Relaxed structures from a DFT study of cubic BN (F-43m) with Zn on 3.12% of the B sites (2.7×10²¹ cm⁻³); periodic array of neutral dopants, at the undoped r2SCAN lattice

They can include metastable forms, forms that only their symmetry keeps from distorting, and reference structures, such as a clean host or a free molecule. Many lattices were held, and may come from another functional.

A doped cell (31 B, 32 N and 1 Zn atoms, net moment 0.9 μB), relaxed in r2SCAN on the undoped crystal's lattice:
64
Lattice="7.2194 0 0 0 7.2194 0 0 0 7.2194" pbc="T T T"
B 1.828 1.831 0.019
B 5.387 5.39 0.019
N 4.509 0.902 0.899
N 2.728 2.732 0.905
N 6.317 2.71 0.899
N 0.899 4.512 0.899
N 4.487 4.49 0.905
N 2.706 6.32 0.899
N 1.041 1.045 1.042
N 6.173 6.178 1.042
B 1.828 0.023 1.828
B 0.019 1.832 1.829
B 3.615 1.809 1.806
B 1.806 3.618 1.806
B 5.41 3.604 1.806
B 3.6 5.413 1.806
B 7.196 5.391 1.828
B 5.387 7.2 1.828
N 2.728 0.908 2.728
N 6.316 0.902 2.707
N 0.905 2.732 2.729
N 4.51 2.708 2.705
N 2.705 4.514 2.705
N 6.31 4.49 2.728
N 0.899 6.32 2.706
N 4.486 6.314 2.729
B 3.607 0.001 3.608
B 7.217 0.001 3.608
B 1.806 1.809 3.615
B 5.41 1.809 3.601
B 3.608 3.611 3.608
B 7.218 3.611 3.608
B 1.806 5.413 3.6
B 5.41 5.413 3.615
N 0.899 0.902 4.509
N 4.487 0.908 4.487
N 2.705 2.708 4.511
N 6.31 2.732 4.487
N 0.905 4.49 4.487
N 4.51 4.513 4.511
N 2.728 6.314 4.487
N 6.316 6.32 4.509
B 5.387 0.022 5.387
B 3.6 1.808 5.41
B 7.197 1.831 5.388
B 1.806 3.603 5.41
B 5.41 3.618 5.41
B 0.02 5.39 5.387
B 3.615 5.413 5.41
B 1.828 7.199 5.387
N 6.173 1.045 6.174
N 1.041 6.177 6.174
N 2.706 0.902 6.317
N 0.899 2.709 6.317
N 4.487 2.732 6.311
N 2.728 4.49 6.311
N 6.317 4.512 6.317
N 4.509 6.32 6.316
B 3.607 0.001 7.218
Zn 7.218 0.001 7.217
B 5.387 1.832 7.197
B 3.607 3.611 7.217
B 7.217 3.611 7.217
B 1.828 5.39 7.196
